PBEsol run on cubic CaSiO3 perovskite (Pm-3m), Pt substituting for Si, 1 in 8 finished: calculated widest gap near the Fermi level = 2.367 eV, calculated gap between filled and empty levels = 2.367 eV
HSE06 run on magnesium aluminium oxide spinel, Cu atom occupying a Mg lattice site (Cu_Mg), on 1 of 8 sublattice sites (remark: doubtful) finished: calculated widest gap near the Fermi level = 3.293 eV
r2SCAN0 run on In3GaSe4 (P-1), Cd substituting for In (site 3 of 3), 1 in 12 (remark: doubtful) finished: calculated widest gap near the Fermi level = 0.681 eV, calculated gap between filled and empty levels = 0.000 eV, net spin moment of the cell = 0.500 μB, largest spin moment on one atom = 0.065 μB
LDA run on ScInAlN₃ (P3m1) finished: calculated widest gap near the Fermi level = 1.036 eV, calculated gap between filled and empty levels = 1.036 eV
PBEsol run on LiSrHTa₂O₇ (Ama2), Ru atom occupying a Ta lattice site (Ru_Ta) (6-fold site), 12.5% Ru doping (remark: doubtful) finished: calculated widest gap near the Fermi level = 0.883 eV
PBEsol run on RbBS₃ (P2₁/c), Cs atom occupying a Rb lattice site (Cs_Rb), on 1 of 8 sublattice sites (remark: doubtful: the cell isn't fully relaxed) finished: calculated widest gap near the Fermi level = 2.226 eV, calculated gap between filled and empty levels = 2.226 eV
HSE06 run on In5GaAlP7 (R3m), neutral P vacancy (site 7 of 7), 42-atom cell (remark: doubtful) finished: calculated widest gap near the Fermi level = 0.512 eV, net spin moment of the cell = 1 μB
HSE06 run on ScAuO3 (Cmmm), neutral Li interstitial, 30-atom cell finished: calculated widest gap near the Fermi level = 1.970 eV, calculated gap between filled and empty levels = 1.970 eV, net spin moment of the cell = 1 μB, largest spin moment on one atom = 0.537 μB
HSE06 run on CdZnGeO₄ (Cm), neutral Cd vacancy (V_Cd) (5-fold site), 28-atom host supercell (remark: doubtful: the result may owe much to the strain of another method's geometry) finished: calculated widest gap near the Fermi level = 1.599 eV, calculated gap between filled and empty levels = 0.175 eV
HISS run on SrPtTeO₆ (P312) finished: calculated widest gap near the Fermi level = 5.130 eV, calculated gap between filled and empty levels = 5.130 eV
HSE06 run on Sr₂SnO₄ (distrontium stannate) (Cmce) finished: calculated widest gap near the Fermi level = 4.672 eV, calculated gap between filled and empty levels = 4.672 eV [experiment: optical gap = 4.6 eV (roughly, at an unstated temperature, by optical absorption)]
rMGGAC run on CdAl₄Sb₄S (Cm), P atom occupying a Sb lattice site (P_Sb) (site 2 of 4), on 1 of 12 sublattice sites finished: calculated widest gap near the Fermi level = 1.610 eV, calculated gap between filled and empty levels = 1.610 eV
HSE06 run on MgZn6O7 (R3m) finished: calculated widest gap near the Fermi level = 2.580 eV, calculated gap between filled and empty levels = 2.580 eV
HSE06 run on KSrRhH6 (F-43m), neutral Rh vacancy, 36-atom cell finished: calculated widest gap near the Fermi level = 2.766 eV, calculated gap between filled and empty levels = 0.000 eV
r2SCAN run on ilmenite-type calcium metastannate, Ta atom occupying a Sn lattice site (Ta_Sn), on 1 of 6 sublattice sites finished: calculated widest gap near the Fermi level = 3.273 eV, calculated gap between filled and empty levels = 0.000 eV [experiment: undoped CaSnO3 (R-3): band gap = 4.4 eV (powder, optical absorption)]
B1WC run on HfPtS4 (P-3m1) finished: calculated widest gap near the Fermi level = 1.418 eV, calculated gap between filled and empty levels = 1.418 eV